cubic tantalum carbide | RPBE | lattice constant a: 4.495 Å [measured: a = 4.445 Å (X-ray diffraction)]
wurtzite Al0.75Sc0.25N with Be on 2.08% of the cation sites and O on 2.08% of the anion sites, stress-free, one quasi-random Al35Sc12BeN47O cell | DFT (PBEsol) (remark: not checked against measurements) | a: 3.227 Å | lattice constant c: 4.975 Å
GaN (wurtzite), Mg content 8.33% and Ti content 8.33% of cation sites, unstressed, disorder represented by a single Ga<sub>40</sub>Mg<sub>4</sub>Ti<sub>4</sub>N<sub>48</sub> quasirandom cell | DFT (PBEsol) (remark: not checked against measurements) | a: 3.209 Å | lattice constant c: 5.183 Å
zinc blende GaN with Mg on 8.33% of the cation sites and Nb on 4.17% of the cation sites, stress-free, one quasi-random Ga42Mg4Nb2N48 cell | DFT-LDA (remark: not checked against measurements) | a: 4.489 Å
AlN (wurtzite), Zn content 16.7% and Ti content 16.7% of cation sites, (0001) growth plane, -3% biaxial strain, disorder represented by a single quasi-random Al<sub>32</sub>Zn<sub>8</sub>Ti<sub>8</sub>N<sub>48</sub> supercell | DFT-LDA (remark: not checked against measurements) | a: 3.048 Å | lattice constant c: 5.110 Å
B-doped zinc-blende AlN (6.25% of cations replaced), unstressed, disorder represented by a single Al<sub>45</sub>B<sub>3</sub>N<sub>48</sub> quasirandom cell | r2SCAN meta-GGA (remark: not checked against measurements) | a: 4.326 Å
wurtzite GaN with Zn on 6.25% of the cation sites and compensating vacancies on 2.08% of the N sites, stress-free, one quasi-random Ga45Zn3N47 cell | DFT-LDA (remark: not checked against measurements) | a: 3.164 Å | lattice constant c: 5.153 Å
rutile-phase TiO<sub>2</sub> containing 2 Y in place of Ti and 1 vacant O site per 8 formula units, most stable configuration found, (001)-oriented film, 0% in-plane biaxial strain, Imm2 symmetry, axes of the ideal rutile cell (a ≤ b) | DFT-LDA (remark: not checked against measurements) | lattice constant a: 4.704 Å | lattice constant b: 4.704 Å | lattice parameter c: 3.105 Å | V/f.u.: 34.18 Å³ | largest absolute difference between a cell angle and 90°: 5.9 deg
zinc blende Ga0.75Sc0.25N with In on 12.5% of the cation sites, stress-free, one quasi-random Ga30Sc12In6N48 cell | DFT (PBEsol) (remark: not checked against measurements) | a: 4.644 Å
Lu-substituted AlN in the layered hexagonal phase, kept flat, with Lu at 8.33% cation-site occupancy, unstressed, disorder represented by a single Al<sub>44</sub>Lu<sub>4</sub>N<sub>48</sub> quasirandom cell | DFT (PBEsol) (remark: not checked against measurements) | a: 3.352 Å | lattice constant c: 4.212 Å
Pb-substituted polar orthorhombic HfO<sub>2</sub> with Pb on 3.12% of cation sites and 1.56% of the O sites vacant to compensate it, unstressed, disorder represented by a single Hf<sub>31</sub>PbO<sub>63</sub> quasirandom cell | DFT (PBEsol) (remark: not checked against measurements) | a: 5.244 Å | b: 5.015 Å | lattice constant c: 5.060 Å
hexagonal Laves phase Os<sub>2</sub>La | r2SCAN meta-GGA | lattice constant a: 5.340 Å | lattice parameter c: 9.318 Å [measured: a = 5.419, c = 9.083 Å (MgZn2 type (C14))]
AlN (wurtzite), Be content 4.17% and Ge content 4.17% of cation sites, unstressed, disorder represented by a single Al<sub>44</sub>Be<sub>2</sub>Ge<sub>2</sub>N<sub>48</sub> quasirandom cell | DFT (PBEsol) (remark: not checked against measurements) | a: 3.103 Å | lattice constant c: 4.972 Å
gallium-doped wurtzite Al<sub>0.75</sub>Sc<sub>0.25</sub>N (8.33% of cation sites), (0001) growth plane, +2% biaxial strain, disorder represented by a single quasi-random Al<sub>32</sub>Sc<sub>12</sub>Ga<sub>4</sub>N<sub>48</sub> supercell | DFT (PBEsol) (remark: not checked against measurements) | a: 3.294 Å | lattice constant c: 4.903 Å
Lu-doped zinc-blende Al<sub>0.67</sub>Sc<sub>0.33</sub>N (12.5% of cations replaced), unstressed, disorder represented by a single Al<sub>26</sub>Sc<sub>16</sub>Lu<sub>6</sub>N<sub>48</sub> quasirandom cell | DFT-LDA (remark: not checked against measurements) | a: 4.579 Å
wurtzite GaN with Zn on 8.33% of the cation sites and Hf on 8.33% of the cation sites, (0001) film at 0% biaxial strain, one quasi-random Ga40Zn4Hf4N48 cell | DFT (PBEsol) (remark: not checked against measurements) | a: 3.224 Å | lattice constant c: 5.200 Å
w-ZnO:Mg with Mg at 25% of cation sites, located in every other (0001) cation plane, Zn<sub>36</sub>Mg<sub>12</sub>O<sub>48</sub> periodic cell, no epitaxial constraint, relaxed lattice | DFT (PBEsol) (remark: not checked against measurements) | a: 3.243 Å | lattice constant c: 5.180 Å
wurtzite ZnO with Be on 8.33% of the cation sites, stress-free, one quasi-random Zn44Be4O48 cell | HSE06 hybrid DFT (remark: not checked against measurements) | a: 3.200 Å | lattice constant c: 5.144 Å
perovskite (SrTiO<sub>3</sub>)_4 containing 1 substitutional Ba at Sr positions, (001) film clamped to the lattice of LaNiO3, space group Cmm2, pseudocubic axes a ≤ b | DFT (PBEsol) (remark: not checked against measurements; for one orientation of the dopants) | lattice constant a: 3.796 Å | lattice constant b: 3.796 Å | lattice parameter c: 4.084 Å | V/f.u.: 58.84 Å³ | mean metal–anion–metal bridging angle between octahedra: 169.3 deg
Pca21-phase Hf<sub>0.5</sub>Zr<sub>0.5</sub>O<sub>2</sub> doped with 6.25% Al and 6.25% Gd (cation-site basis) and containing 3.12% compensating O vacancies (O-site basis), unstressed, disorder represented by a single Hf<sub>14</sub>Zr<sub>14</sub>Al<sub>2</sub>Gd<sub>2</sub>O<sub>62</sub> quasirandom cell | DFT (PBEsol) (remark: not checked against measurements) | a: 5.229 Å | b: 5.048 Å | lattice constant c: 5.061 Å
rock salt Al0.67Sc0.33N with Mg on 4.17% of the cation sites and O on 4.17% of the anion sites, stress-free, one quasi-random Al30Sc16Mg2N46O2 cell | r2SCAN meta-GGA (remark: not checked against measurements) | a: 4.229 Å
wurtzite GaN with Mg on 25% of the cation sites and Sn on 25% of the cation sites, stress-free, one quasi-random Ga24Mg12Sn12N48 cell | DFT-LDA (remark: not checked against measurements) | a: 3.277 Å | lattice constant c: 5.283 Å
CrB-type AlZr | r2SCAN meta-GGA | lattice constant a: 3.3695 Å | lattice constant b: 10.904 Å | lattice parameter c: 4.2751 Å [measured: a = 3.359, b = 10.887, c = 4.274 Å (polycrystal, X-ray powder films, on the paper's own axes)]
Zn/V co-doped zinc-blende AlN (8.33% Zn and 4.17% V, as fractions of cation sites), unstressed, disorder represented by a single Al<sub>42</sub>Zn<sub>4</sub>V<sub>2</sub>N<sub>48</sub> quasirandom cell | r2SCAN meta-GGA (remark: not checked against measurements) | a: 4.394 Å